Within GFN1-xTB (tight binding), SnSi4Ge5 [I-4] (+2% uniaxial strain along [100], other dimensions held) is found to have a calculated smallest valence-to-conduction band gap at the same k-point of 0.924 eV. Within PBEsol+D3, ZnSiN₂ [R3m, no. 160] (at 3 GPa) is found to have a calculated smallest valence-to-conduction band gap at the same k-point of 0.962 eV. Ga₈PAs₆Sb [Pmm2, no. 25] was studied in GLLB-SC, where its calculated smallest valence-to-conduction band gap at the same k-point equals 0.850 eV. Hf₃Zr₂S₁₀ [C2/m, no. 12] was studied in GLLB-SC, where its calculated smallest valence-to-conduction band gap at the same k-point equals 1.863 eV. Ge₂AlTaO₆ [P4/mmm, no. 123] was studied in PBE0, where its calculated smallest valence-to-conduction band gap at the same k-point equals 2.984 eV. Li₂CuCl₃ [P3̄m1, no. 164] was studied in PBEsol0, where its calculated smallest valence-to-conduction band gap at the same k-point equals 5.180 eV. Within HSE06+D3(BJ), a 2D sheet of BiTeCl is found to have a calculated smallest valence-to-conduction band gap at the same k-point of 2.525 eV. Within HSE06@PBE, Na₂PtC₂ [P3̄m1, no. 164] is found to have a calculated smallest valence-to-conduction band gap at the same k-point of 1.122 eV. HgPb₃STe₃ [Pmm2, no. 25] was studied in r2SCAN+SOC (remark: doubtful: the gap is so narrow that the bands may be crossed or inverted), where its calculated smallest valence-to-conduction band gap at the same k-point equals 0.034 eV. Within HSE06@PBE, Mg2CdZnO4 [P3m1] is found to have a calculated smallest valence-to-conduction band gap at the same k-point of 2.129 eV. Within PBE, Ga₂AlN₃ [P3m1, no. 156] (+1.2% biaxial strain in the (10-10) plane) is found to have a calculated smallest valence-to-conduction band gap at the same k-point of 1.986 eV. In experiments on Ga2AlN3 (alloy, P63mc), the band gap is 4.09 eV (film, photoluminescence peak). InGa₃Sb₂As₂ [Amm2, no. 38] was studied in r2SCAN (remark: doubtful: the gap is so narrow that the bands may be crossed or inverted), where its calculated smallest valence-to-conduction band gap at the same k-point equals 0.031 eV. Mg3CdS4 [P-43m] was studied in PBE0@PBE, where its calculated smallest valence-to-conduction band gap at the same k-point equals 4.455 eV. AlH3 [R-3c] (+1% uniaxial strain along [0001]) was studied in LDA, where its calculated smallest valence-to-conduction band gap at the same k-point equals 2.218 eV. Experiment gives unstrained AlH3 (R-3c) an optical gap of 3.72 eV (powder, UV-vis diffuse reflectance absorption edge). Within HSE06@PBE, Li₂GeWO₆ [R3̄, no. 148] is found to have a calculated smallest valence-to-conduction band gap at the same k-point of 4.686 eV. Sc₂GaAlO₆ [R3, no. 146] (+2.25% shear strain between [0001] and [1-100]) was studied in HSE06, where its calculated smallest valence-to-conduction band gap at the same k-point equals 6.475 eV. Within PBE+D3(BJ), SrC₂N₂Se₂ [C2/c, no. 15] (-3.6% uniaxial strain along [001]) is found to have a calculated smallest valence-to-conduction band gap at the same k-point of 3.282 eV. fluorite-type MgF₂ (at 4 GPa) was studied in GW (G0W0 from LDA), where its calculated smallest valence-to-conduction band gap at the same k-point equals 11.84 eV. As measured, MgF2 (P42/mnm) at ambient pressure has an optical gap of 11.8 eV (single crystal). MgZn₃O₄ [P4̄3m, no. 215] (+3% uniaxial strain along [001], other dimensions held) was studied in HSE06, where its calculated smallest valence-to-conduction band gap at the same k-point equals 2.811 eV. When Mg0.25Zn0.75O (alloy, wurtzite, P63mc) is measured, the band gap is 3.8 eV (film, 300 K, optical absorption). B1 AlN was studied in HSE06, where its calculated smallest valence-to-conduction band gap at the same k-point equals 7.155 eV. As measured, AlN (F-43m) has a smallest direct gap of 5.93 eV (film, spectroscopic ellipsometry). Within HSE06, SnPt2S6 [P-3m1] is found to have a calculated smallest valence-to-conduction band gap at the same k-point of 1.704 eV. Within LAK, MgGeN₂ [R3m, no. 160] (-2% biaxial strain in the (0001) plane) is found to have a calculated smallest valence-to-conduction band gap at the same k-point of 1.048 eV. Experimentally, MgGeN2 (Pna21) has a band gap of 4.28 eV (film, optical transmittance). Within PBE, ZrTiO4 [P-4m2] is found to have a calculated smallest valence-to-conduction band gap at the same k-point of 2.510 eV. Measurements on ZrTiO4 (alloy, Pbcn) find a band gap of 3.65 eV (diffuse reflectance at room temperature). zinc-blende ZnSe [F-43m] (+1% biaxial strain in the (001) plane, other dimensions held) was studied in GW (G0W0 from PBEsol), where its calculated smallest valence-to-conduction band gap at the same k-point equals 1.935 eV. Measurements on unstrained ZnSe (F-43m) find a band gap of 2.7 eV (bulk). Within GW (G0W0 from PBE), rock-salt ZnO [Fm-3m] (+1.5% biaxial strain in the (001) plane) is found to have a calculated smallest valence-to-conduction band gap at the same k-point of 2.769 eV. Experimentally, unstrained ZnO (P63mc) has a band gap of 3.2 eV (300 K). Within HSE06@PBE, WMo₃S₅Se₃ [Cm, no. 8] is found to have a calculated smallest valence-to-conduction band gap at the same k-point of 1.832 eV. Within HSE06@PBE, SiCO₄ [Cmmm, no. 65] (at 8 GPa) is found to have a calculated smallest valence-to-conduction band gap at the same k-point of 4.078 eV. Within PBE, SnSi₄C₅ [I4̄m2, no. 119] (+2.25% shear strain between [110] and [001]) is found to have a calculated smallest valence-to-conduction band gap at the same k-point of 1.218 eV. Ga2BAs3 [P3m1] (+2% biaxial strain in the (0001) plane, other dimensions held) was studied in HSE06, where its calculated smallest valence-to-conduction band gap at the same k-point equals 0.417 eV. Within HSE06@PBE, Li₂Pd₄BiAsO₈ [P4mm, no. 99] is found to have a calculated smallest valence-to-conduction band gap at the same k-point of 2.068 eV. Within HSEsol, chalcopyrite LiInTe2 [I-42d] is found to have a calculated smallest valence-to-conduction band gap at the same k-point of 2.017 eV. In the lab, it shows a band gap of 1.46 eV (chalcopyrite). Within PBE0@PBE, RbAuSe [Cmcm, no. 63] (+3% shear strain between [001] and [010]) is found to have a calculated smallest valence-to-conduction band gap at the same k-point of 3.515 eV.